Simulation summary

compound	symmetry	system	method	remark	result	expt.
cubic Se	Pm-3m, #221	-	PET-OMAD-S (machine-learned potential)	-	Hill shear modulus 13.45 GPa; VRH Young's modulus 38.10 GPa; single-crystal elastic constant C11 107.0 GPa; single-crystal elastic constant C12 60.69 GPa; single-crystal elastic constant C44 9.20 GPa	Se (amorphous): shear modulus = 3.69 GPa (derived from measured elastic constants), Young's modulus = 10 GPa
monoclinic Pt3Pd4NiSi8	Pm, #6	-3% uniaxial strain along [100]	WC	-	average DOS within approximately ±0.4 eV of the Fermi level 0.263 states/eV per atom	-
Au2NiAg	F-43m	at 10 GPa	PBEsol	-	average Fermi velocity 6.123 10⁵ m/s	-
monoclinic LuInSi2O7	C2, #5	-	PBEsol	-	frequency of the lowest Γ-point optical mode (negative values denote imaginary frequencies) 96.24 cm^-1	-
Sc4InN5	I4/mmm	-0.75% biaxial strain in the (001) plane	SevenNet-l3i5+D3(BJ) (machine-learned potential)	-	cell volume per atom 11.4 Å^3/atom	-
tetragonal AuAgCu2	P4/mmm, #123	-	PBEsol	-	cell volume per atom 14.1 Å^3/atom	-
trigonal In2AlAsSb2	P3m1, #156	+1.6% biaxial strain in the (0001) plane	r²SCAN+SOC	doubtful	average DOS within approximately ±0.2 eV of the Fermi level 0.027 states/eV per atom	-
B1 ZrN	-	-	PBE	-	single-crystal elastic constant C44 116.7 GPa	C44 = 138 GPa (rock salt)
monoclinic GaTaO4	P2/c, #13	on the lattice of InTaO4	HSE06@PBE	-	theoretical E_g 4.59 eV	unstrained GaTaO4 (P2/c): band gap = 4.61 eV (powder, diffuse reflectance)
rhombohedral perovskite LaMnO3	-	spins alternating (0001) planes	PBE	-	theoretical E_g 0.00 eV	LaMnO3 (Pnma): optical gap = 1.1 eV (at an unstated temperature, by optical measurements)
trigonal Hg3Zn3S5Se	P3m1, #156	-	Stillinger-Weber (force field)	without LO-TO splitting	ω_max(Γ) 448 cm^-1	-
rhombohedral ordered Mg0.5Zn0.5TiO3	R3, #146	+1% biaxial strain in the (0001) plane, other dimensions held	PET-MAD-S 1.6 (machine-learned potential)	-	E_strain 2.889 meV per atom; average in-plane stress (σ_xx + σ_yy)/2 (tensile > 0) 4.424 GPa	-
Ba3WS6	Fm-3m	-	PBE	-	cell volume per atom 29.5 Å^3/atom	-
W	-	-	LDA	-	cell volume per atom 15.5 Å^3/atom	volume = 15.85 Å³/atom (diffraction)
ScVSi2	Pmma	at 2.5 GPa	PBE	-	lattice parameter a 4.132 Å; cell parameter along the b axis 7.042 Å; lattice parameter c 4.114 Å; ρ_calc 4.219 g/cm³; average nearest-neighbor distance 2.588 Å; shortest bond length from V to its first coordination sphere 2.537 Å	-
delafossite AgAlO2	R-3m, #166	-	SevenNet-0 (machine-learned potential)	-	incompressibility 148 GPa	-
orthorhombic ordered CdS0.25Se0.5Te0.25	Pmm2, #25	-	PBEsol	-	cell volume per atom 28.7 Å^3/atom	-
orthorhombic Co4HfNbSi4	Cmmm, #65	+2.4% biaxial strain in the (010) plane, other dimensions held	PBE+SOC	-	average DOS within approximately ±0.2 eV of the Fermi level 0.615 states/eV per atom	-
tetragonal MgRhGe3	I4mm, #107	on the lattice of LaRhGe3	PBEsol	-	out-of-plane (c-axis) ρλ product 13.12 10⁻¹⁶ Ω m²	-
cubic Sc3BSn	Pm-3m, #221	+1% uniaxial strain along [111]	HSE06	doubtful: the step to a band edge, which was taken from another method's bands, may not hold here	theoretical E_g 0.00 eV	-
monoclinic Zn2Sn3O8	C2/m, #12	at 4.5 GPa	PBEsol	-	cell volume per atom 12.0 Å^3/atom	-
PtCoSi2	Pmn21	-	PBE	-	average DOS within approximately ±0.2 eV of the Fermi level 0.217 states/eV per atom	-
hexagonal Mg2ZnO3	P-6m2, #187	-	r2SCAN	-	formation enthalpy -2.47 eV atom⁻¹	-
rhombohedral LuSc3Ga2Al2O12	R3, #146	+1.2% uniaxial strain along [0001]	SevenNet-0 (machine-learned potential)	without LO-TO splitting	ω_max(Γ) 688 cm^-1	-